| crystal | symmetry | case | theory | remark | result | experiment |
|---|---|---|---|---|---|---|
| AgAl5 | C2/m | (100) surface, 21.0 Å film | DFT-PBEsol | doubtful | density of states within about 0.2 eV of the Fermi level 0.387 states/eV per atom | - |
| TiO2 | Pnma | (001) surface, 13.6 Å film | Buckingham (force field) | - | surface energy 0.74 J/m² | TiO2 (rutile, P42/mnm): mean surface energy 2.2 J/m² (calorimetry) |
| Bi2As2Se3Te3 | Pm | - | PET-OMAD-S+D3(BJ) (machine-learned potential) | - | formation energy -0.15 eV per atom | - |
| orthorhombic Ga₂AlSb₃(100) slab | Imm2 | film thickness 4.4 Å | DFT-PBE | - | calculated band gap 1.07 eV | - |
| rhombohedral CdZnSeTe | R3m | - | PET-OMat-S (machine-learned potential) | - | volume 29.7 Å³ per atom | - |
| monoclinic AlIn₂P₂As | Cm | - | DFT-PBEsol | - | formation energy -0.30 eV per atom | - |
| scheelite-type ThGeO₄ | - | - | MACE-MPA-0+D3(BJ) (machine-learned potential) | - | volume 12.7 Å³ per atom | ThGeO4 (I41/amd): volume 14.24 Å³/atom (diffraction) |
| trigonal Sn₂GeSeTe₂(112̄0) slab | P3m1 | film thickness 6.5 Å | hybrid DFT (HSE06) | - | ionization energy 4.96 eV | - |